Computed values

With r2SCAN meta-GGA, we obtain for the anatase hafnia (110) surface (7.0 Å film) a calculated energy gap of 4.0 eV. In experiments on bulk HfO2 (phase not stated), the band gap is 6.0 eV.
Calculations on SnAsS (P-1) with DFT-LDA yield a calculated energy gap of 0.6 eV.
With r2SCAN meta-GGA, we obtain for Na4C4P3N (Fmm2) a calculated energy gap of 2.8 eV.
With HSE06 hybrid DFT, we obtain for the TiSi2-type RuAl2 (001) surface (6.6 Å film) a calculated energy gap of 0.0 eV. Measurements on bulk RuAl2 (Fddd) find a band gap of 0.3 eV (polycrystal, 95% dense, Arrhenius fit of resistivity above 500 K).